KHS (space group Pmm2)
functional: rev-vdW-DF2
volume per atom: 20.6 Å³/atom

Y5Ti3N8 (space group R-3m), +0.8% uniaxial strain along [1-100]
functional: r²SCAN
volume per atom: 12.5 Å³/atom

Pt₃Al (space group Pm3̄m), under biaxial strain of -1.6% in the (110) plane
functional: MEAM (force field)
volume per atom: 14.3 Å³/atom

C12H8AgN5O3 (space group C2), at 1 GPa
functional: HSE06+D3(BJ)
volume per atom: 10.3 Å³/atom
measured: C12H8AgN5O3 (C2) at ambient pressure: volume = 11.46 Å³/atom (293 K, diffraction)

Ta₂Nb₇ (space group C2/m), pressurized to 8 GPa
functional: r2SCAN+rVV10
volume per atom: 17.2 Å³/atom

CdLaAu2Zn2 (space group P-3m1)
functional: SevenNet-l3i5 (machine-learned potential)
volume per atom: 21.2 Å³/atom

BaCo₂Ge (space group P6₃/mmc), pressurized to 1.5 GPa
functional: PBEsol
volume per atom: 19.7 Å³/atom

Sr₂Si₃O₈ (space group C2/m)
functional: PBEsol
volume per atom: 11.3 Å³/atom